When hexagonal CrNbO2 (space group P-6m2) is calculated with DFT (r2SCAN), the volume is 12.2 Å³/atom.
We ran r²SCAN+rVV10 on trigonal Bi2Cd2Zr3S11 (space group P-3m1) and found that its volume is 23.2 Å³/atom.
When triclinic Li4OsNbO7 (space group P1) is calculated with DFT (r2SCAN), the volume is 10.3 Å³/atom.
We ran DFT (PBE) on tetragonal Hf3Ir2Pt13Sn2 (space group P4/mmm) and found that its volume is 16.4 Å³/atom.
When cubic Ba2CuTcO6 (space group Fm-3m) is calculated with DFT (r2SCAN), the volume is 13.2 Å³/atom.
When tetragonal ScGeTe (space group P4/nmm) (no spin) is calculated with DFT (r2SCAN), the volume is 22.3 Å³/atom.
When Lu2O2Se (space group P-3m1) is calculated with vdW-DF-cx, the volume is 16.0 Å³/atom.
When tetragonal CsLaOs2O7 (space group P4/mmm) is calculated with DFT (r2SCAN), the volume is 15.0 Å³/atom.
When tetragonal LiLaO2 (space group I41/amd) is calculated with DFT (r2SCAN), the volume is 15.9 Å³/atom.
We ran r²SCAN+rVV10 on rhombohedral Tl4CaO3 (space group R3m) and found that its volume is 20.3 Å³/atom.
When monoclinic CaAlSi (space group C2/m) is calculated with DFT (PBEsol), the volume is 23.0 Å³/atom.
When Na3VF6 (space group P21/c) is calculated with r²SCAN+U, the volume is 12.3 Å³/atom. When it is measured, the volume is 12.56 Å³/atom (diffraction).
When tetragonal CsLiMgTe2 (space group I-4m2) is calculated with HSEsol, the volume is 32.7 Å³/atom.
When tetragonal CsNaBe2F6 (space group I4/mmm) is calculated with DFT (r2SCAN), the volume is 15.6 Å³/atom.
When CaPb3 (space group Pm-3m) is calculated with DFT (r2SCAN), the volume is 29.7 Å³/atom. As measured, it has a volume of 29.25 Å³/atom (diffraction).
When cubic Rb2KYF6 (space group Fm-3m) is calculated with DFT (PBE), the volume is 21.3 Å³/atom.
When trigonal LiGeBO3 (space group P-3) is calculated with hybrid DFT (HSE06), the volume is 12.9 Å³/atom.
When Rb2NaFeCl6 (space group Fm-3m) is calculated with r²SCAN+rVV10, the volume is 25.8 Å³/atom.
We ran r²SCAN+rVV10 on orthorhombic TlCuHgTeSe (space group Pnma) and found that its volume is 26.6 Å³/atom.
When tetragonal LuPb3 (space group I4/mmm) is calculated with DFT (r2SCAN), the volume is 28.2 Å³/atom.
When Li7NbN4 (space group I-42m) is calculated with DFT (r2SCAN), the volume is 9.8 Å³/atom. Experimentally, Li7NbN4 (Pa-3) has a volume of 9.89 Å³/atom (diffraction).
When CsCuF4 (space group I4/mcm) is calculated with DFT (r2SCAN), the volume is 19.6 Å³/atom.
We ran DFT (PBE) on orthorhombic Y2RuIrGa2 (space group Pmn21) and found that its volume is 19.2 Å³/atom.
We ran DFT (r2SCAN) on monoclinic LaAcAg2As4 (space group Cm) and found that its volume is 23.7 Å³/atom.
We ran r²SCAN+U on monoclinic Sr3CoPtO5 (space group C2/c) and found that its volume is 14.5 Å³/atom.
When monoclinic KBiFe2O5 (space group P2/c) is calculated with r²SCAN+U, the volume is 15.1 Å³/atom.
When monoclinic GeAs2S5 (space group P21) is calculated with r²SCAN+D4, the volume is 28.7 Å³/atom.
When TaV2B4 (space group Immm) is calculated with DFT (PBE), the volume is 9.2 Å³/atom.
When hexagonal SmMgPt (space group P-62m) is calculated with DFT (PBE), the volume is 22.3 Å³/atom. Experiment gives it a volume of 21.82 Å³/atom (diffraction).
When TmCuTeS (space group P21/c) is calculated with DFT (r2SCAN), the volume is 21.2 Å³/atom.
When hexagonal LiFe3Co3P4 (space group P-6m2) is calculated with DFT (LDA), the volume is 10.6 Å³/atom.
We ran DFT (PBE) on rhombohedral CdPtF6 (space group R-3) and found that its volume is 15.1 Å³/atom. In the lab, CdPtF6 (R-3) shows a volume of 13.82 Å³/atom (diffraction).